Calculated properties

formula; space group; case; method; result; expt.
orthorhombic La2Ti2O7; Cmc2_1; ε_biax = +2% in the (001) plane; DFT-r2SCAN; "lattice constant a 3.992 Å; unit-cell parameter b 26.11 Å; unit-cell parameter c 5.468 Å; D_calc 5.659 g/cm^3; average nearest-neighbor distance 1.993 Å; shortest Ti–neighbor distance in the first coordination shell 1.798 Å"; unstrained La2Ti2O7 (monoclinic layered perovskite, P21): density 5.78 g/cm³ (theoretical density from unit cell)
SnSiGe2; Cm; -; DFT-PBE; "lattice constant a 15.51 Å; unit-cell parameter b 4.162 Å; unit-cell parameter c 9.967 Å; D_calc 4.700 g/cm^3; average nearest-neighbor distance 2.492 Å; β (conventional cell) 105.8 degrees"; -
ThTe3; -; sheet; DFT-r2SCAN; "lattice constant a 4.445 Å; unit-cell parameter b 6.289 Å; average nearest-neighbor distance 2.980 Å; geometric thickness (center to center of the outermost atoms) 7.039 Å"; -
rhombohedral Ca6CoNiTi2O12; R32; -; DFT-PBEsol; "lattice constant a 9.199 Å; unit-cell parameter c 10.48 Å; D_calc 4.188 g/cm^3; average nearest-neighbor distance 2.059 Å"; -
GaIn3O6; Cm; +0.8% biaxial strain in the (001) plane; DFT-PBE; "lattice constant a 11.72 Å; unit-cell parameter b 3.326 Å; unit-cell parameter c 7.191 Å; D_calc 6.301 g/cm^3; average nearest-neighbor distance 2.033 Å; shortest In–neighbor distance in the first coordination shell 2.044 Å"; -
tetragonal Sr2HfTiO6; P4/mmm; -; DFT-r2SCAN; "lattice constant a 5.660 Å; unit-cell parameter c 4.031 Å; D_calc 6.399 g/cm^3; average nearest-neighbor distance 2.145 Å"; -
rhombohedral Y2O3; R-3c; ε_biax = +1.5% in the (0001) plane; DFT-PBE; "lattice constant a 5.891 Å; unit-cell parameter c 14.97 Å; D_calc 5.001 g/cm^3; average nearest-neighbor distance 2.265 Å; shortest O–neighbor distance in the first coordination shell 2.265 Å; longest center-to-vertex distance in the O coordination polyhedron 2.373 Å"; unstrained Y2O3 (cubic, Ia-3): density 5.03 g/cm³ (X-ray density)
tetragonal KHF2; I4/mcm; ε_biax = -1.2% in the (110) plane; DFT (LDA); "lattice constant a 5.453 Å; unit-cell parameter c 6.429 Å; D_calc 2.714 g/cm^3; average nearest-neighbor distance 1.512 Å; shortest K–neighbor distance in the first coordination shell 2.621 Å; longest center-to-vertex distance in the K coordination polyhedron 2.639 Å"; unstrained KHF2 (tetragonal, I4/mcm): a = 5.681, c = 6.824 Å, density 2.37 g/cm³ (298 K)
orthorhombic CoCu2Al3; Fmm2; at 10 gigapascals; DFT-PBEsol; "lattice constant a 4.562 Å; unit-cell parameter b 8.698 Å; unit-cell parameter c 7.475 Å; D_calc 5.978 g/cm^3; average nearest-neighbor distance 2.388 Å; longest center-to-vertex distance in the Co coordination polyhedron 2.989 Å"; -
SiGe; P-6m2; -1% uniaxial strain along [11-20]; DFT-PBEsol; "lattice constant a 3.900 Å; unit-cell parameter c 6.449 Å; D_calc 3.962 g/cm^3; average nearest-neighbor distance 2.373 Å; shortest Si–neighbor distance in the first coordination shell 2.362 Å; longest center-to-vertex distance in the Si coordination polyhedron 2.393 Å"; -
PbSrTi2O6; P4mm; -1.5% uniaxial strain along [110]; DFT-PBEsol; "lattice constant a 3.874 Å; unit-cell parameter c 7.972 Å; D_calc 6.752 g/cm^3; average nearest-neighbor distance 2.046 Å; shortest O–neighbor distance in the first coordination shell 1.831 Å; longest center-to-vertex distance in the O coordination polyhedron 2.146 Å"; -
MnRh2O4; Fd-3m; -; DFT-PBEsol; "lattice constant a 8.540 Å; D_calc 6.925 g/cm^3; average nearest-neighbor distance 2.023 Å; shortest Rh–neighbor distance in the first coordination shell 2.044 Å; longest center-to-vertex distance in the Rh coordination polyhedron 2.044 Å"; a = 8.613 Å (powder, diffraction)